{"formula": "Au1 La2 Li1 O2 Te2", "sg": "P-4m2, no. 115", "xc": "vdW-DF2", "formation energy per atom [eV atom⁻¹]": -2.3}
{"formula": "Ba1 Fe1 O6 Ru1 Sr1", "sg": "R-3m, no. 166", "case": "2:2 superlattice", "xc": "DFT-r2SCAN", "formation energy per atom [eV atom⁻¹]": -2.2}
{"formula": "Ti2Ni3CuGa2", "sg": "P3m1", "xc": "r2SCAN-L", "remark": "doubtful: it includes the strain energy of another functional's geometry", "formation energy per atom [eV atom⁻¹]": -0.4}
{"formula": "CoIr2Si2", "sg": "P-3m1", "xc": "DFT-HSE06", "formation energy per atom [eV atom⁻¹]": -0.6}
{"formula": "Cd2Hg2SeTe3", "sg": "P3m1", "case": "4 + 4 superlattice", "xc": "SevenNet-l3i5+D3(BJ) (machine-learned potential)", "formation energy per atom [eV atom⁻¹]": -0.3}
{"formula": "Fe3Si (triiron silicide)", "sg": "Pm-3n, no. 223", "xc": "DFT-r2SCAN", "remark": "doubtful", "formation energy per atom [eV atom⁻¹]": -0.2, "expt.": "Fe3Si (Fm-3m): formation enthalpy -93.8 kJ/mol (298 K)"}
{"formula": "Ba1 Pb1 S6 Ti2", "sg": "P4/mmm, no. 123", "case": "2:2 superlattice", "xc": "DFT-PBEsol", "formation energy per atom [eV atom⁻¹]": -1.3}
{"formula": "Au1 Cu1 Pt1 Ti1", "sg": "I-4m2, no. 119", "xc": "OFR2", "remark": "doubtful: it includes the strain energy of another functional's geometry", "formation energy per atom [eV atom⁻¹]": -0.5}
{"formula": "Ga1 Nb1 Ta1", "sg": "I4mm, no. 107", "xc": "PBEsol+SOC", "remark": "doubtful: it includes the strain energy of another functional's geometry", "formation energy per atom [eV atom⁻¹]": -0.2}
{"formula": "delafossite AgInO2", "sg": "R-3m", "xc": "SevenNet-l3i5 (machine-learned potential)", "formation energy per atom [eV atom⁻¹]": -1.1}
{"formula": "Ge1 Ni2 Si1 Zr1", "sg": "I4mm, no. 107", "case": "1:1 superlattice", "xc": "WC", "remark": "doubtful: it includes the strain energy of another functional's geometry", "formation energy per atom [eV atom⁻¹]": -0.8}
{"formula": "Nb1 Pd1 Ta1", "sg": "P4/mbm, no. 127", "case": "1:1 superlattice", "xc": "DFT-r2SCAN", "formation energy per atom [eV atom⁻¹]": -0.1}
{"formula": "Mg1 Pb1 Sn1 Te3", "sg": "P3m1, no. 156", "xc": "DFT-PBEsol", "formation energy per atom [eV atom⁻¹]": -0.5}
{"formula": "CaCu2Sn2", "sg": "C2/m", "xc": "r2SCAN+D3(BJ)", "formation energy per atom [eV atom⁻¹]": -0.3}
{"formula": "Ca2ZrSiO6", "sg": "P4/mmm", "case": "2 + 2 superlattice", "xc": "MACE-MPA-0 (machine-learned potential)", "formation energy per atom [eV atom⁻¹]": -3.0}
{"formula": "Al1 Co2 Fe1", "sg": "Fm-3m, no. 225", "xc": "RPA@PBEsol", "remark": "doubtful: it includes the strain energy of another functional's geometry", "formation energy per atom [eV atom⁻¹]": -0.3, "expt.": "Al1 Co2 Fe1 (alloy, Pm-3m): formation enthalpy -90 kJ/mol (298 K, high-temperature direct synthesis calorimetry)"}
{"formula": "C2 La2 Mg1", "sg": "I4/mmm, no. 139", "xc": "DFT-HSE06", "remark": "doubtful: it includes the strain energy of another functional's geometry", "formation energy per atom [eV atom⁻¹]": 0.1}
{"formula": "Au1 Pt4 Ru1", "sg": "Amm2, no. 38", "xc": "DFT-PBEsol", "formation energy per atom [eV atom⁻¹]": 0.1}
{"formula": "Ag2 S1 Se1 Tl2", "sg": "P4mm, no. 99", "case": "1:1 superlattice", "xc": "PET-OMat-S (machine-learned potential)", "formation energy per atom [eV atom⁻¹]": -0.2}
{"formula": "Nb2MoRu4Ag", "sg": "P4/mmm", "xc": "PET-MAD-S 1.6 (machine-learned potential)", "formation energy per atom [eV atom⁻¹]": 0.0}
{"formula": "Mn2FePb3", "sg": "Cmmm", "xc": "DFT-PBEsol", "formation energy per atom [eV atom⁻¹]": 0.3}
{"formula": "Cd1 Hg1 Pb2 S3 Se1", "sg": "R3m, no. 160", "case": "1:1 superlattice", "xc": "DFT-r2SCAN", "formation energy per atom [eV atom⁻¹]": -0.5}
{"formula": "Al3 Cu4 Ga3 Sc2", "sg": "P6/mmm, no. 191", "case": "1:1 superlattice", "xc": "DFT-r2SCAN", "formation energy per atom [eV atom⁻¹]": -0.4}
{"formula": "Ba2 Cu1 O3", "sg": "Immm, no. 71", "xc": "r2SCAN+rVV10", "remark": "doubtful: it includes the strain energy of another functional's geometry", "formation energy per atom [eV atom⁻¹]": -2.2}